Computed values

WTe₂ (space group R3m); optB88-vdW; bulk modulus: 37 GPa
Fe₂Ru₂Ni (space group I4mm); PET-OMat-S (machine-learned potential); bulk modulus: 134 GPa
Ag; DFT (PBE); bulk modulus: 102 GPa [experimental value: bulk modulus 103.6 GPa]
AuScTe₂ (space group R3m); DFT (PBE); bulk modulus: 11 GPa
SrGa₂P₂ (space group P6₃/mmc); DFT (PBE); bulk modulus: 59 GPa
W; DFT (PBEsol); bulk modulus: 325 GPa [experimental value: bulk modulus 310 GPa (soft)]
ordered AlSb₀.₂₅P₀.₇₅ (space group P-43m); r2SCAN meta-GGA; bulk modulus: 79 GPa
MgCdS2 (space group R3m); PBEsol+D3; bulk modulus: 62 GPa
BaSnZr2O6 (space group Pmm2); SevenNet-0 (machine-learned potential); bulk modulus: 113 GPa
rock-salt SnAs; AM05; bulk modulus: 72 GPa
wurtzite InSb (space group P6₃mc); r2SCAN meta-GGA; bulk modulus: 43 GPa [experimental value: InSb (F-43m): bulk modulus 48.31 GPa]
ordered Sn₀.₃₇₅Si₀.₆₂₅ (space group P-43m); GFN1-xTB (tight binding); bulk modulus: 73 GPa
YIn₂GaO₆ (space group R3); PET-MAD-S 1.6 (machine-learned potential); bulk modulus: 167 GPa
ordered GaP₀.₇₅As₀.₂₅ (space group Pm); GFN1-xTB (tight binding); bulk modulus: 66 GPa
V (space group Im-3m); DFT (PBE); bulk modulus: 190 GPa [experimental value: bulk modulus 157 GPa (298 K, ultrasonic pulse superposition)]
ordered In₀.₂₅Ga₀.₂₅Al₀.₅Sb (space group P1), P1 order with 58% unlike pairs; PET-OMat-S (machine-learned potential); bulk modulus: 45 GPa
simple cubic As; MACE-MPA-0 (machine-learned potential); bulk modulus: 84 GPa [experimental value: As (R-3m): bulk modulus 41.2 GPa (single crystal, single-crystal X-ray diffraction in helium at room temperature)]
In₃As₂P (space group P3m1); DFT (PBEsol); bulk modulus: 59 GPa
rock-salt HfN (space group Fm-3m); vdW-DF-cx; bulk modulus: 281 GPa [experimental value: bulk modulus 260 GPa]
LaYNb2O8 (space group C2); MACE-MPA-0 (machine-learned potential); bulk modulus: 121 GPa
SnTe (space group Pnma); rVV10; bulk modulus: 24 GPa [experimental value: SnTe (NaCl type, Fm-3m): bulk modulus 42 GPa (mean cation polyhedral modulus, equals crystal's by symmetry)]
delafossite CuAlO2 (space group R-3m); DFT-LDA; bulk modulus: 196 GPa [experimental value: bulk modulus 200 GPa (high-pressure X-ray diffraction)]
ScIn2AlO6 (space group R3); SevenNet-l3i5+D3(BJ) (machine-learned potential); bulk modulus: 172 GPa
GaAs (space group P6₃/mmc), at 1.5 GPa; GFN1-xTB (tight binding); bulk modulus: 36 GPa [experimental value: GaAs (phase not stated) at ambient pressure: bulk modulus 75.5 GPa (298 K, cubic, from single-crystal elastic constants)]